{"compound": "Sn2ZnO2Cl2", "space_group": "C2/m", "method": "HSE06", "volume [Å³ per atom]": 21.0}
{"compound": "Mg2TiPN4", "space_group": "Fmm2", "method": "r²SCAN", "hole mass (harmonic mean over directions) [m_e]": 2.008, "largest spin moment on one atom [μB]": 0.692}
{"compound": "KTlBr₂", "space_group": "R3̄m", "method": "HSE06", "computed smallest direct gap [eV]": 4.192, "shear modulus (Hill average) [GPa]": 7.17, "Young's modulus (Hill average) [GPa]": 18.72, "elastic constant C11 [GPa]": 24.90, "elastic constant C12 [GPa]": 9.81, "elastic constant C13 [GPa]": 13.26}
{"compound": "Ti₄VGa₃", "space_group": "I4/mmm", "method": "r²SCAN", "energy of formation [eV per atom]": -0.44}
{"compound": "ordered AgIn₀.₅Ga₀.₅Se₂", "space_group": "I4̄", "method": "PET-OMAD-S (machine-learned potential)", "elastic constant C11 [GPa]": 44.81, "elastic constant C12 [GPa]": 36.45, "elastic constant C13 [GPa]": 9.42, "elastic constant C33 [GPa]": 22.41, "elastic constant C44 [GPa]": -0.33}
{"compound": "VPt₃Se₆Te₂", "space_group": "P3m1", "system": "+2% uniaxial strain along [11-20]", "method": "rev-vdW-DF2", "remark": "doubtful: the cells may differ in a second way, such as a distortion that only some of them made, so their differences needn't come from the stated change", "density of states within about 0.4 eV of the Fermi level [states/eV per atom]": 0.477}
{"compound": "Mg2Hg3Se5", "space_group": "I-4m2", "method": "r²SCAN", "density [g/cm³]": 6.154, "mean distance to the nearest neighbour [Å]": 2.615, "lattice constant a [Å]": 4.329, "lattice constant c [Å]": 30.09, "mean distance from the Se site to its 4 nearest neighbours [Å]": 2.637}
{"compound": "ErAlB₂O₆", "space_group": "R3̄", "method": "HSE06", "volume [Å³ per atom]": 9.7}
{"compound": "tetradymite-type Bi₂Te₂Se", "space_group": "R3̄m", "system": "+4.5% uniaxial strain along [11-20], other dimensions held", "method": "r2SCAN+D3(BJ)", "computed smallest direct gap [eV]": 0.408, "measured": "unstrained Bi2Te2Se (kawazulite, rhombohedral tetradymite-type, R-3m): band gap 0.3 eV (single crystal, 295 K, infrared reflectance with Kramers-Kronig analysis)"}
{"compound": "ScPd₂Cd", "space_group": "Fm3̄m", "method": "WC", "density of states within about 0.2 eV of the Fermi level [states/eV per atom]": 0.578, "mean Fermi velocity [10⁵ m/s]": 6.288}
{"compound": "Ba4Ni", "space_group": "Fdd2", "system": "-1% biaxial strain in the (001) plane", "method": "PET-OMat-S (machine-learned potential)", "volume [Å³ per atom]": 51.0}
{"compound": "LiTaRuSi", "space_group": "F4̄3m", "method": "PBEsol", "bulk modulus [GPa]": 202}
{"compound": "ZrPdSi", "space_group": "Pnma", "method": "r²SCAN", "longest distance from Si to its first shell of neighbours [Å]": 2.835}
{"compound": "manganese germanium nitride", "space_group": "P6₃/mmc", "method": "PBEsol", "remark": "without LO-TO splitting", "top optical phonon [cm⁻¹]": 692}
{"compound": "Ir3CuZn4", "space_group": "Pmmm", "method": "r²SCAN", "density of states within about 0.4 eV of the Fermi level [states/eV per atom]": 0.398, "energy relative to the I4/mmm order [meV/atom]": -5.477}
{"compound": "Sc₃RuIr₂Ga₃", "space_group": "P6̄2m", "method": "MS-B86bl", "remark": "doubtful: it includes the strain energy of another functional's geometry", "energy of formation [eV per atom]": -0.77}